Computed values

Formula  Symmetry  Case  Functional  Remark  Mean atomic volume [Å^3/atom]  lab value
NbNiPt  C2/c, #15  -  GGA-PBEsol  -  14.2  -
ZrTe<sub>2</sub>  P2<sub>1</sub>/m, #11  -  PET-OMAD-S (machine-learned potential)  -  27.6  -
Ti<sub>2</sub>MoNi  P4/mmm, #123  -  EAM (force field)  -  15.5  -
GeSi<sub>2</sub>  Imma, #74  uniaxially strained by -0.5% along [010]  GFN1-xTB (tight binding)  -  22.6  -
Ge<sub>2</sub>N<sub>2</sub>O  Cmc2<sub>1</sub>, #36  uniaxially strained by -2% along [010]  PET-MAD-S 1.6 (machine-learned potential)  -  13.5  unstrained Ge2N2O (Cmc21): volume = 13.68 Å³/atom (diffraction)
Cd<sub>3</sub>Zn<sub>5</sub>S<sub>6</sub>Se<sub>2</sub>  P3m1, #156  -  HSE06  -  22.8  -
ScGaZnO4  R3m  +0.75% biaxial strain in the (0001) plane  rVV10  -  11.9  -
PdSn  Pnma  -  rev-vdW-DF2  -  20.5  volume = 18.74 Å³/atom (diffraction)
Y4In3GaSe2  Pm  +0.8% uniaxial strain along [010]  GGA-PBEsol  -  24.0  -
Mg<sub>2</sub>Rh<sub>3</sub>In  Cmmm, #65  uniaxially strained by -2.25% along [100]  PET-OMat-S (machine-learned potential)  -  15.7  -
Ir<sub>2</sub>InAl  P4/mmm, #123  -  MACE-MPA-0 (machine-learned potential)  -  15.4  -
Y2AgP2O  C2/m  -  r2SCAN+D3(BJ)-ATM  -  18.4  -
LiO  P4<sub>2</sub>/mnm, #136  at p = 10 GPa  MACE-MPA-0+D3(BJ) (machine-learned potential)  -  8.2  LiO (P63/mmc) at ambient pressure: volume = 8.47 Å³/atom (diffraction)
TiNbC<sub>2</sub>  R3m, #160  -  SevenNet-0 (machine-learned potential)  -  11.0  -
SrLaPd<sub>2</sub>Sb<sub>2</sub>  P-3m1, #164  -  GGA-PBEsol  -  25.6  -
CaAuLiGe<sub>2</sub>  I-4m2, #119  -  r²SCAN  -  19.3  -
RbScGeBr<sub>6</sub>  P312, #149  -  mBEEF  -  36.4  -
CrSi<sub>2</sub>  I4/mmm, #139  -  r²SCAN  -  11.6  CrSi2 (P6422): volume = 12.02 Å³/atom (diffraction)
SnSi<sub>7</sub>  P3m1, #156  (0001) plane strained biaxially by +1.2%  GFN1-xTB (tight binding)  -  23.5  -
IrGe<sub>2</sub>  I4/mcm, #140  -  HISS+SOC  -  15.4  -
MgMoN<sub>2</sub>  P6<sub>3</sub>mc, #186  -  r²SCAN  -  10.8  MgMoN2 (P63/mmc): volume = 9.68 Å³/atom (298 K, diffraction)
Ga<sub>2</sub>TeSe<sub>2</sub>  Cm, #8  -  LDA  -  25.4  Ga2TeSe2 (I41md): volume = 28.26 Å³/atom (diffraction)
Ga<sub>3</sub>NSb<sub>2</sub>  I-4m2, #119  -  TM  -  21.6  -
Sn<sub>2</sub>AsPS<sub>6</sub>  R3, #146  -  r2SCAN+rVV10  -  24.9  -
CsSiS<sub>3</sub>  P-1, #2  uniaxially strained by +0.75% along [100]  r²SCAN  -  28.4  -
AlSbO<sub>4</sub>  P2/c, #13  -  r²SCAN  -  10.0  -
β-HgS  F-43m  -  r²SCAN  -  26.2  volume = 25.05 Å³/atom (diffraction)
Hf<sub>3</sub>C<sub>2</sub>P  P-3m1, #164  -  r2SCAN-L  -  14.2  -
HgZn<sub>2</sub>SeTe<sub>2</sub>  P2, #3  -  Stillinger-Weber (force field)  doubtful: it relaxed to a cell whose proportions differ from the given one's by over 8%  26.4  -
3R-MoSe<sub>2</sub>  -  (0001) plane strained biaxially by +2.4%  CHGNet 0.3.0+D3(BJ) (machine-learned potential)  -  20.2  -
PtNi<sub>2</sub>Al<sub>3</sub>  P4/mmm, #123  -  LDA  -  12.3  -
BeTe  F-43m  -1% uniaxial strain along [001]  PET-MAD-S 1.6 (machine-learned potential)  -  22.6  -